corundum-type O3V2 (R-3c, rhombohedral), -3.6% biaxial strain in (10-10), no Poisson relaxation by OFR2 => magnetic moment per atom 0.54 Bohr magnetons per atom
Ba3Al4O9 (R-3m) by PBE0-1/3 => theoretical E_g 7.22 eV
Ga2TaTi4V (I4/mmm, tetragonal), -2% (001) biaxial strain by DFT-PBEsol => near-Fermi-level density of states (DOS, window half-width ≈ 0.2 eV) 1.171 states/eV per atom, DOS spin polarization near E_F -0.32 %, maximum site-projected spin moment 0.739 μB, strain energy per atom 2.600 meV atom⁻¹, mean in-plane stress σ_∥ (positive = tensile) -1.485 GPa
C6Si5Sn (P1, triclinic) by DFT-PBEsol => maximum phonon frequency at Γ (simulation cell) 958.1 cm^-1, E_mix (ref. SiC and SnC, both Imm2) 59.71 meV atom⁻¹
F5KTi (Immm, orthorhombic) by BLYP+U (remark: without LO-TO splitting) => highest phonon wavenumber at q = 0 (without LO–TO splitting) 610 cm^-1
C2SiTi (P-4m2, tetragonal), -2% axial strain in the [001] direction by DFT-PBEsol => strain energy per atom 3.000 meV atom⁻¹, σ (uniaxial, tension positive) -3.945 GPa
CaCu2Sn (R-3m, rhombohedral) by DFT-HSE06 => heat of formation -0.30 eV atom⁻¹
AlAsGa2N2 (P3m1, trigonal) by SOGGA => volume per atom 14.0 A^3/atom
AgCuF6 (P312, trigonal) by DFT-PBEsol => magnetic moment per atom 0.00 Bohr magnetons per atom
PbGeSTe (Cm) by DFT-r2SCAN (remark: without LO-TO splitting) => highest phonon wavenumber at q = 0 (without LO–TO splitting) 267 cm^-1
Au2BaZn2 (I4/mmm, tetragonal) by r²SCAN+SOC => near-Fermi-level density of states (DOS, window half-width ≈ 0.2 eV) 0.437 states/eV per atom
AgSTe2 (Cm, monoclinic) by DFT-r2SCAN => near-Fermi-level density of states (DOS, window half-width ≈ 0.2 eV) 0.328 states/eV per atom, ⟨v_F⟩ 4.951 10⁵ m/s, orientationally averaged unscreened plasma frequency 3.000 eV, (ρλ)_avg over directions 30.83 10⁻¹⁶ Ω m²
BCaCuN (P4/nmm, tetragonal) by DFT-PBEsol => ρ 4.451 g/cm3, mean nearest-neighbour distance 1.837 Å, unit-cell edge length a 3.499 Å, c-axis lattice parameter 7.829 Å, mean bond length between the Cu site and its 4 nearest neighbours 2.216 Å
Sc2ZnO4 (R3m) by DFT-PBEsol => min. optical phonon freq. at Γ (imag. as negative) 91.86 cm^-1, mean electronic dielectric constant ε_∞ 4.550, Tr(κ_L)/3 at 300 K 6.721 W/mK, κ_lat ⊥ c at 300 K 7.451 W/mK, c-axis lattice thermal conductivity at 300 K 5.260 W/mK, average κ_L at 300 K (isotopically pure) 6.777 W/mK
IrPt2Al2 (P-3m1) by PET-OMAD-S (machine-learned potential) => B_0 193 GPa
ordered ZnSe0.5S0.5 (R3m, rhombohedral) by DFT-HSE06 (remark: doubtful: the cell may not be fully relaxed) => heat of formation -0.47 eV atom⁻¹
ordered AuBr1.5Cl0.5 (Pm, monoclinic) by DFT (LDA) (remark: doubtful: it relaxed to a cell whose proportions differ from the given one's by over 8%) => near-Fermi-level density of states (DOS, window half-width ≈ 0.2 eV) 0.645 states/eV per atom
Cu3Pt2Sr (P6/mmm, hexagonal) by DFT-HSE06 => near-Fermi-level density of states (DOS, window half-width ≈ 0.2 eV) 0.238 states/eV per atom
Au2InNi (P4/mmm, tetragonal) by DFT-PBEsol => volume per atom 16.1 A^3/atom
AuNi2Sn2 (P3m1, trigonal) by HSE12 => volume per atom 16.7 A^3/atom
As4Bi3O16Sc (P2, monoclinic) by DFT-HSE06 => heat of formation -1.52 eV atom⁻¹
ZrTe2 (R-3m), -1.2% uniaxial strain along [11-20] by r²SCAN+D3(BJ) => volume per atom 31.7 A^3/atom
NaAg2ScCl6 (R3) by DFT-r2SCAN => min. optical phonon freq. at Γ (imag. as negative) 35.76 cm^-1
AuCrO2 (Cmcm) by DFT-HSE06 => volume per atom 12.0 A^3/atom
AlAs4BGaIn (Pm, monoclinic), at a pressure of 6 GPa by DD-r²SCANH => theoretical minimum direct energy gap 1.127 eV
wurtzite InP, +4.5% shear, axes [11-20] and [0001] by AM05 => theoretical minimum direct energy gap 0.607 eV; vs experimental value: InP (P63mc): band gap = 1.42 eV (nanostructure, 300 K, photoluminescence)
NaSrAs (F-43m) by DFT (LDA) => min. optical phonon freq. at Γ (imag. as negative) 155.4 cm^-1
VPd2Au (P4/mmm), -1.5% uniaxial strain along [100] by DFT-PBEsol => volume per atom 14.6 A^3/atom
KLaSn2O6 (Imm2) by DFT-r2SCAN => heat of formation -2.38 eV atom⁻¹
AgBa2Br6Na (R3, rhombohedral) by rev-vdW-DF2 (remark: doubtful: it relaxed to a cell whose proportions differ from the given one's by over 8%) => volume per atom 33.7 A^3/atom
AgBaFSe (P4/nmm, tetragonal) by PET-OMAD-S+D3(BJ) (machine-learned potential) => volume per atom 20.6 A^3/atom
ordered ZnS0.2Te0.8 (I-4, tetragonal) by DD-PBE0 => theoretical minimum direct energy gap 2.125 eV